formula & symmetry & case & theory & remark & result & experiment \\
\hline
BaSr2(PO4)2 & R-3m & - & diffusion Monte Carlo on cohesion (with LDA's fixed nodes) & - & cohesive energy by diffusion Monte Carlo 5.82 eV per atom & - \\
SrCaSn & Pnma & (201) surface & r²SCAN & - & surface energy 0.73 J/m2 & - \\
orthorhombic Na2MgBr4 & Cmmm & - & r²SCAN & - & bulk modulus 17 GPa & - \\
Cu3Ni4ZrO12 & Im-3 & (211) surface & r²SCAN & - & surface energy 1.52 J/m2 & - \\
Ta2Al4C5 & R-3m & - & r²SCAN & - & shear strain at the peak stress 18 %; ideal shear strength of the (001) planes along a 19.08 GPa & - \\
rhombohedral Pt2Se3 & R-3m & - & optB86b-vdW & - & volume 20.2 Å³/atom & - \\
trirutile Cr2WO6 & - & - & HSE & - & Young's modulus in HSE06 310 GPa; shear modulus in HSE06 121 GPa; bulk modulus in HSE06 237 GPa; Young's modulus over density 45.2 GPa cm³/g & - \\
ScNiSi3 & Cmmm & - & r²SCAN & - & shear modulus 87 GPa; Young's modulus 216 GPa & - \\
trigonal Ti3C2N & P-3m1 & - & r²SCAN & - & bulk modulus 274 GPa & - \\
rhombohedral B6As & R-3m & - & AFQMC on the volume (with the RPA's size correction and r²SCAN's curve) & - & bulk modulus by AFQMC 195.4 GPa; volume by AFQMC 9.21 Å³ per atom & bulk modulus 150 GPa (powder, 300 K, synchrotron X-ray diffraction in a diamond anvil cell) \\
orthorhombic Ir4ZnAl3 (0 0 1) surface & Pmmm & - & r²SCAN & - & surface energy 2.16 J/m2 & - \\
Ti3InN & Pm-3m & - & the RPA on formation and cohesion (on r²SCAN's orbitals) & from hcp Ti and fcc In & formation energy by the RPA -0.861 eV per atom & - \\
cubic Hf2Co & Fd-3m & - & r²SCAN & - & density 12.91 g/cm³; energy above competing phases 85 meV/atom; cohesive energy 6.01 eV/atom; states at Fermi level 0.80 per eV per atom & - \\
orthorhombic SrCu2O3 & Cmmm & - & r²SCAN & - & shear modulus 52 GPa; Young's modulus 135 GPa & - \\
chalcopyrite-type ZnGeP2 & - & - & AFQMC on the volume (against r²SCAN) & - & correction by AFQMC to the volume 0.2 % & - \\
antiperovskite Fe3SnC & Pm-3m & - & r²SCAN & - & density 8.17 g/cm³; energy above competing phases 172 meV/atom; cohesive energy 4.80 eV/atom; states at Fermi level 0.42 per eV per atom & - \\
tetragonal Ti2VPt5 & P4/mmm & - & r²SCAN & - & volume 15.1 Å³/atom & - \\
rock-salt CaO & Fm-3m & - & r²SCAN, harmonic & - & lowest optical phonon at Γ (negative if imaginary) by r2SCAN 284 cm⁻¹; highest phonon at Γ without the LO shift by r2SCAN 284 cm⁻¹; lowest phonon among the waves that double the cell (negative if imaginary) by r2SCAN 183 cm⁻¹; most imaginary phonon (negative, or 0 if there is none) by r2SCAN 0 cm⁻¹; top of the phonon spectrum by r2SCAN 566 cm⁻¹; mean phonon frequency by r2SCAN 295 cm⁻¹ & highest zone-centre phonon 311 cm⁻¹ \\
rhombohedral LiPbCl3 & R3c & - & HSE06, with r²SCAN's spin-orbit correction & - & theoretical band gap in the cell 4.19 eV & - \\
HfO2 & P42/nmc & - & r²SCAN & - & bulk modulus 201 GPa & HfO2 (PbCl2 type, Pnma): bulk modulus 340 GPa \\
monoclinic Sr2VO(PO4)2 & Cc & - & r²SCAN+U & the magnetic order is undecided & largest atomic moment 0.75 μB; magnetisation 0.07 T; lead of parallel spins over the best other order 0.0 meV per magnetic atom & - \\
LiCa3RuO6 & R-3c & (21-31) surface & r²SCAN & may be polar & surface energy 1.33 J/m2 & - \\
Fe7Ga3 & C2/m & - & r²SCAN & - & bulk modulus 152 GPa & - \\
tetragonal CuMg2InSe4 & I-42m & - & r²SCAN & - & shear modulus 20 GPa; Young's modulus 53 GPa & - \\